First-principles data

Crystal  Symmetry  Case  Method  Result  lab value
Fe5O(PO4)3  P21/m  -  r2SCAN+U  volume 12.3 Å³/atom  -
LiY3Ga  Cmcm  -  DFT-r2SCAN  density 3.91 g/cm³; cohesive energy 3.44 eV/atom  -
C15 ScIr2  Fd-3m  -  DFT-r2SCAN  net moment 0.00 μB/atom  -
chalcopyrite lithium gallium ditelluride  -  -  DFT-HSE06  theoretical band gap 2.52 eV  band gap = 2.41 eV (chalcopyrite, single crystal, 298 K)
Bi5Cu4S10  C2/m  -  DFT-r2SCAN  energy of formation -0.36 eV/atom  -
copper cadmium germanium sulfide  I-42m  -  DFT-HSE06  net moment 0.00 μB/atom  -
ScAgIn2  P4/mmm  -  DFT-r2SCAN  mean ε2 of the transitions between bands from 800 to 2500 nm 25.5; mean absorption of a small sphere in water from 700 to 1350 nm 6.4 μm² per μm³; mean absorption of a small sphere in water from 400 to 700 nm 16.5 μm² per μm³  -
CdSe2O5  C2/c  -  DFT-r2SCAN  energy of formation -0.97 eV/atom  CdSe2O5 (phase not stated): formation enthalpy = -827.7 kJ/mol (298 K, approximate, derived from dissolution enthalpy, acid solution calorimetry)
AlTa2O6  Cmmm  -  r2SCANh, of the electrons alone, at long wavelengths  birefringence 0.463; refractive index 2.393  -
beta-gallium(II) selenide  P63/mmc  temperature: 300, bands: hse06, carriers: holes, doping: 19  AMSET without the carriers' screening of phonons (r2SCAN's bands fitted to HSE06's, with spin-orbit coupling)  Seebeck coefficient with 10¹⁹ holes per cm³ at 300 K by AMSET 233 μV/K; peak power factor with holes at 300 K by AMSET 5.0 μW/(cm K²); peak power factor with holes at 300 K by AMSET along the best axis 11.1 μW/(cm K²); ratio of the best axis's peak power factor with holes at 300 K by AMSET to the worst axis's at that doping 5.9; peak figure of merit with holes at 300 K for an assumed lattice 0.13  -
La3Zn4Ga4  Immm  -  DFT-r2SCAN  volume 21.8 Å³/atom  -
Sb3AsTe6  P21/m  -  r2SCAN+D4  density 5.90 g/cm³; energy above competing phases 39 meV/atom  -
CuAu-ordered InGaP2  P-4m2  -  DFT-HSE06  theoretical least direct gap 1.75 eV; density 4.46 g/cm³; energy above competing phases 28 meV/atom  InGaP2 (alloy, F-43m): band gap = 1.9 eV (295 K)
Si3As4  P-43m  -  DD-RSH-CAM with spin-orbit coupling  theoretical band gap 0.74 eV  -
CaNi2Ge2  I4/mmm  (103)-oriented surface, spin-paired calculation  DFT-r2SCAN  work function 3.95 eV  -
Y2Ga  Pnma  -  r2SCAN+rVV10, with independent particles  film's extinction coefficient k at 193 nm 1.92; film's refractive index n at 193 nm 1.45  -